Computed values

PBEsol predicts that CaIrO3-type GeMgO₃ ((100) plane strained biaxially by +2%, remaining dimensions unchanged) has an onset of the high-absorption region (α ≥ 10/μm) of 4.174 eV, a 589 nm reflectivity of 12.80 %, a 589 nm refractive index of 2.114, an imaginary part of the refractive index at 589 nm of 0.000, a 193 nm refractive index of 2.344 and an imaginary part of the refractive index at 193 nm of 0.465. Experimentally, unstrained GeMgO3 (phase not stated) has a refractive index of 1.759 (at 589 nm, greatest principal value).
r²SCAN gives CoRuZrSi2 (space group F222) a cell volume per atom of 14.4 Å³ per atom.
PET-OMat-S (machine-learned potential) predicts that Au₂Pd (space group Cmmm) has a ΔH_f of -0.10 eV per atom.
BLYP gives GaIr₂Mn₂SiTi₂ (space group C222) (120° spiral magnetic order) a density of states within about 0.4 eV of the Fermi energy of 0.836 states/eV per atom and a largest on-site spin moment of 0.004 Bohr magnetons.
PBEsol predicts that ordered MnRu₂Sb₀.₂₅As₀.₇₅ (space group Pm3̄m) has a cell volume per atom of 13.6 Å³ per atom.
WC gives Ba₂Cl₂PTl (space group P6̄m2) (biaxial ε_∥ = +1.5%, (0001) plane) a theoretical minimum direct band gap of 0.548 eV.
r²SCAN+rVV10 predicts that MnNiP (space group P4/nmm) has a total magnetic moment per atom of 1.04 Bohr magnetons per atom.
r²SCAN+rVV10+SOC gives Br₃Fe (space group R3̄) a largest on-site spin moment of 3.880 Bohr magnetons and a highest atom-resolved orbital moment m_L in absolute value of 0.063 Bohr magnetons. In the lab, it shows an ordered moment of 4.9 μB (single crystal, for Fe, 4.8 K, single-crystal neutron diffraction).
MS2 gives ordered Ga₂CS₀.₅Se₀.₅ (space group I4̄) an effective mass of electrons of 0.26 m₀.
HSE06 predicts that CsFeI2Br (space group C2/m) (spins up-up-down) has a total magnetic moment per atom of 0.27 Bohr magnetons per atom.
r²SCAN predicts that Al₂Ni₅Zn (space group Cmmm) has a density of states within about 0.2 eV of the Fermi energy of 0.295 states/eV per atom.
PBEsol predicts that AgInOS (space group P21/c) has a mass per unit volume of 5.898 g/cm³, a mean nearest-neighbor separation of 2.288 Å, a cell length a of 9.468 Å, a lattice parameter b of 5.636 Å, a lattice parameter c of 5.717 Å and an angle β between the conventional lattice vectors a and c of 91.53 degrees.
r²SCAN predicts that AsBGaP (space group Pmm2) has an effective mass of electrons of 0.27 m₀.
HSE06 gives Cu₄InPd (space group F4̄3m) (remark: doubtful: it includes the strain energy of another functional's geometry) a ΔH_f of -0.16 eV per atom.
HSE03 predicts that AuMgSb (space group P6₃mc) has a density of states within about 0.2 eV of the Fermi energy of 0.179 states/eV per atom.
PBEsol gives Cr₂NiSn₃ (space group Cmmm) a ΔH_f of 0.10 eV per atom.
PBEsol gives Pd3Al (space group Pm-3m) a cell volume per atom of 14.3 Å³ per atom.
PBEsol predicts that ordered Mg₀.₂Zn₀.₈Se₀.₈Te₀.₂ (space group Imm2) (biaxial ε_∥ = -1.2%, (001) plane) (remark: doubtful) has a hole effective mass (harmonic mean over directions) of 0.277 m₀.
r²SCAN predicts that LiHfPd2 (space group Fm-3m) has a B_0 of 128 GPa.
HSE06 predicts that ordered Mg₀.₅Cd₀.₂₅Hg₀.₂₅Te (space group I4̄) (biaxial ε_∥ = +3%, (001) plane) has a theoretical bandgap energy of 1.72 eV.
HSE06 predicts that Ca₃SeTe₂ (space group P3̄m1) (fixed Ca₃STe₂ cell) has a theoretical bandgap energy of 2.18 eV.
vdW-DF2 predicts that S₂Se₆Sn₃Ta (space group P3m1) (under an applied pressure of 4.5 GPa) has a density of states within about 0.4 eV of the Fermi energy of 0.205 states/eV per atom.
HSE06 gives InW₃ (space group P4/mmm) a cell volume per atom of 17.1 Å³ per atom.
HSE06 predicts that CdCl₄Cu₂ (space group I4̄2m) has a theoretical bandgap energy of 2.52 eV.